| Formula | Symmetry | System | Functional | Remark | Highest Γ-point phonon frequency [cm⁻¹] | measured |
|---|---|---|---|---|---|---|
| zinc-blende GaAs | - | uniaxial strain ε = -1% along [001] | MACE-MPA-0 (machine-learned potential) | without LO-TO splitting | 249 | unstrained GaAs (F-43m): highest zone-centre phonon 267.5 cm⁻¹ (zone-centre TO phonon) |
| InS | No. 194 | - | PBE+D3(BJ) | without LO-TO splitting | 291 | InS (Pnnm): highest zone-centre phonon 317.6 cm⁻¹ (single crystal, 300 K, Raman scattering) |
| LaNdB4C4 | P4/m | - | MACE-MPA-0 (machine-learned potential) | without LO-TO splitting | 1316 | - |
| AlGaAs2 | P-4m2 | on the lattice of AlGaP2 | DFT-PBE | without LO-TO splitting | 408 | - |
| BN | No. 42 | under biaxial strain of +1.5% in the (010) plane, other dimensions fixed | GFN1-xTB (tight binding) | without LO-TO splitting | 1168 | unstrained BN (hexagonal, AA' stacking, P63/mmc): highest zone-centre phonon 1367 cm⁻¹ (infrared spectroscopy) |
| B1 AlN | - | (001) in-plane biaxial strain of -2% | MEAM (force field) | without LO-TO splitting | 561 | AlN (F-43m): highest zone-centre phonon 646 cm⁻¹ (film, infrared spectroscopic ellipsometry) |
| TaFeSr₂O₆ | No. 123 | - | SevenNet-0 (machine-learned potential) | without LO-TO splitting | 712 | - |
| Ba2ZnMoO6 | Fm-3m | at 16 GPa | DFT-PBEsol | without LO-TO splitting | 862 | Ba2ZnMoO6 (Fm-3m) at ambient pressure: highest zone-centre phonon 785 cm⁻¹ (powder, Raman) |
| ordered Hg₀.₅Mg₀.₅Se | No. 156 | - | DFT-PBE | without LO-TO splitting | 261 | - |
| MgAg2 | Cmcm | at 4 GPa | MACE-MPA-0 (machine-learned potential) | without LO-TO splitting | 249 | - |
| Ti | No. 191 | +1% axial strain along [112̄0] at fixed cross-section | DFT-PBE | without LO-TO splitting | 216 | - |
| ordered PtGe₀.₅Si₀.₅ | No. 26 | - | MACE-MPA-0 (machine-learned potential) | without LO-TO splitting | 358 | - |
| CoMgO₂ | No. 31 | - | PET-OMat-S (machine-learned potential) | without LO-TO splitting | 523 | - |
| ZrVMo2 | P2/m | - | SevenNet-l3i5 (machine-learned potential) | without LO-TO splitting | 265 | - |
| CoCdC₂S₆ | No. 148 | - | PET-OMat-S (machine-learned potential) | without LO-TO splitting | 853 | - |
| ordered AlTe₀.₅Se₀.₂₅S₀.₂₅ | No. 156 | - | SevenNet-0+D3(BJ) (machine-learned potential) | without LO-TO splitting | 448 | - |
| β-Si₃N₄ | - | initial symmetry P63/m | DFT-PBE | without LO-TO splitting | 1029 | highest zone-centre phonon 1047 cm⁻¹ (Raman) |
| ZnGeO₂ | No. 99 | - | DFT (LDA) | without LO-TO splitting | 588 | - |
| α-quartz GeO2 | P3221 | - | PET-OMat-S (machine-learned potential) | without LO-TO splitting | 886 | highest zone-centre phonon 960 cm⁻¹ (Raman) |
| LiMgAs | Pnma | - | DFT-PBEsol | without LO-TO splitting | 397 | - |
| ordered Sn₀.₅Ge₀.₅O₂ | No. 65 | (001) in-plane biaxial strain of +1% | DFT-PBEsol | without LO-TO splitting | 755 | - |
| ordered Sn₀.₂₅Ge₀.₃₇₅Si₀.₃₇₅ | No. 8 | - | PET-MAD-S 1.6 (machine-learned potential) | without LO-TO splitting | 449 | - |
| B32 ZnLi | - | - | MACE-MPA-0 (machine-learned potential) | without LO-TO splitting | 386 | - |
| NbTiCN | No. 187 | - | DFT-PBEsol | without LO-TO splitting | 701 | - |